{"compound": "SnGe7SSe7", "space_group": "No. 6", "system": "neutral Ge interstitial (Ge_i), 32-atom host supercell", "method": "HSEsol", "remark": "doubtful: the step to a band edge, which was taken from another method's bands, may not hold here", "computed E_LUMO − E_HOMO [eV]": 0.000}
{"compound": "ordered Ga0.5Al0.5N", "space_group": "No. 156", "method": "HSE06@PBE", "computed energy band gap [eV]": 3.99}
{"compound": "Tl2O", "space_group": "No. 166", "system": "free-standing 2D crystal, 3L", "method": "r²SCAN+D3(BJ)", "electron affinity [eV]": 3.88}
{"compound": "Al2Ga3P4As", "space_group": "No. 160", "method": "PBE", "remark": "doubtful", "electron effective mass [m0]": 0.12}
{"compound": "beta-GaSe", "space_group": "No. 194", "system": "free-standing 2D crystal, 3L", "experimental value": "GaSe (phase not stated): ionisation energy = 5.4 eV", "method": "HSE06@PBE", "VBM depth below vacuum [eV]": 5.71}
{"compound": "Cd4ZnMgO6", "space_group": "No. 8", "method": "PBE", "remark": "doubtful: the gap is so narrow that the bands may be inverted", "hole effective mass m_h* harmonically averaged over directions [m0]": 0.234}
{"compound": "InBNSb(11-20)", "space_group": "No. 156", "system": "3.6 Å slab", "method": "r²SCAN", "remark": "doubtful: it includes the strain energy of another functional's geometry", "surface formation energy [J/m^2]": 0.28}
{"compound": "ordered CoAl0.25Ga0.75", "space_group": "No. 229", "method": "LDA", "formation energy [eV/atom]": -0.48}
{"compound": "Ge3C", "space_group": "No. 115", "system": "B incorporated on the C sublattice (B_C), sublattice concentration 1/8", "method": "GFN1-xTB (tight binding)", "density of states within about 0.4 eV of the Fermi energy [states/eV per atom]": 0.103}
{"compound": "wurtzite SiC(11-20)", "system": "6.2 Å slab, dangling bonds saturated with H", "method": "r²SCAN", "film thickness t between the outermost non-hydrogen atom centers [Å]": 4.578, "minimum interatomic distance excluding H atoms [Å]": 1.865}
{"compound": "SnAuLu", "space_group": "No. 216", "experimental value": "volume = 23.58 Å³/atom (diffraction)", "method": "PET-MAD-S 1.6 (machine-learned potential)", "V/N [Å3/atom]": 23.8}
{"compound": "SnSi2Ge3", "space_group": "No. 156", "system": "Fe incorporated on the Sn sublattice (Fe_Sn), sublattice concentration 1/4", "method": "r²SCAN", "density of states within about 0.4 eV of the Fermi energy [states/eV per atom]": 0.136, "spin polarization P close to the Fermi level [%]": -7.34, "net spin magnetization integrated over the cell [μB]": 3.999, "maximum site-projected spin moment [μB]": 3.154}
{"compound": "GaP(110)", "system": "9.7 Å slab", "experimental value": "surface energy = 0.94 J/m² ((110) face, fracture energy, fracture experiments)", "method": "WC", "remark": "doubtful: it includes the strain energy of another functional's geometry", "surface formation energy [J/m^2]": 0.91}
{"compound": "Na3ICl2", "space_group": "No. 15", "method": "PBEsol", "density [g/cm^3]": 2.885, "mean nearest-neighbour distance [Å]": 2.823, "lattice parameter a [Å]": 7.208, "unit-cell edge length b [Å]": 12.54, "c-axis lattice parameter [Å]": 7.196, "cell angle beta (conventional cell) [deg]": 109.1}
{"compound": "Sn2Ta2Se7S", "system": "free-standing 2D crystal", "method": "PBE", "remark": "doubtful: it includes the strain energy of another functional's geometry", "enthalpy of mixing from the two-dimensional end members TaSnS4 and TaSnSe4 of the same structure type [meV/atom]": -4.628}
{"compound": "NbWTe4", "space_group": "Cm", "method": "PBE+D3(BJ)", "lattice parameter a [Å]": 13.51, "unit-cell edge length b [Å]": 3.588, "c-axis lattice parameter [Å]": 6.194, "density [g/cm^3]": 8.813, "mean nearest-neighbour distance [Å]": 2.732, "cell angle beta (conventional cell) [deg]": 98.89}
{"compound": "InNaSe2", "space_group": "No. 166", "system": "As incorporated on the Se sublattice (As_Se), sublattice concentration 1/14", "method": "PBE+D3", "net spin magnetization integrated over the cell [μB]": 0.984, "maximum site-projected spin moment [μB]": 0.165}
{"compound": "InOCl", "space_group": "Pmmn", "method": "PBE+D3", "hole effective mass m_h* harmonically averaged over directions [m0]": 1.401}
{"compound": "KNaAu2", "space_group": "P4/mmm", "system": "(110) surface, 10.7 Å film", "method": "PBE", "work function φ [eV]": 2.81}
{"compound": "GaCuSTe", "space_group": "No. 6", "method": "LDA", "density of states within about 0.2 eV of the Fermi energy [states/eV per atom]": 0.481}
{"compound": "Co2MoB4(001)", "space_group": "No. 71", "system": "18.5 Å slab", "method": "PBEsol", "surface formation energy [J/m^2]": 2.64}
{"compound": "vacancy-ordered double perovskite SnRb2Cl6", "space_group": "No. 225", "experimental value": "volume = 28.94 Å³/atom (diffraction)", "method": "PBE", "V/N [Å3/atom]": 31.7}
{"compound": "Si7P", "space_group": "Amm2", "system": "middle pair", "method": "r²SCAN", "d_min(P–P) [Å]": 3.830}
{"compound": "FeB-type TiSi", "space_group": "Pnma", "system": "(010) surface, 5.5 Å film", "method": "PBE", "work function φ [eV]": 4.10}
{"compound": "Hf2Au", "space_group": "I4/mmm", "experimental value": "volume = 20.19 Å³/atom (diffraction)", "method": "PET-OMat-S (machine-learned potential)", "V/N [Å3/atom]": 20.6}
{"compound": "2H-WS2", "space_group": "P63/mmc", "system": "neutral W-on-S antisite, 24-atom cell", "method": "rev-vdW-DF2", "average outward movement of the atoms coordinating the defect site [Å]": -0.075, "largest displacement magnitude among host-lattice atoms [Å]": 0.090}
{"compound": "hexagonal Na3P", "space_group": "No. 194", "system": "Te incorporated on the P sublattice (Te_P), sublattice concentration 1/6", "method": "rSCAN", "remark": "doubtful: it includes the strain energy of another functional's geometry", "ΔE_sub [eV]": -0.51}
{"compound": "ordered Ga0.5Al0.5As", "space_group": "No. 156", "method": "PBEsol", "lattice parameter a [Å]": 4.001, "c-axis lattice parameter [Å]": 13.16}
{"compound": "alpha-GaAgO2(10-10)", "space_group": "No. 166", "system": "3.5 Å slab", "method": "PBEsol", "surface formation energy [J/m^2]": 1.73}
{"compound": "ordered Mg0.75Cd0.25S", "space_group": "No. 12", "method": "r²SCAN", "V/N [Å3/atom]": 18.3}
{"compound": "Co9TaTi2", "space_group": "No. 123", "method": "EAM (force field)", "compression modulus [GPa]": 174}
{"compound": "TiLaO3", "space_group": "No. 140", "method": "LDA", "density of states within about 0.4 eV of the Fermi energy [states/eV per atom]": 0.436}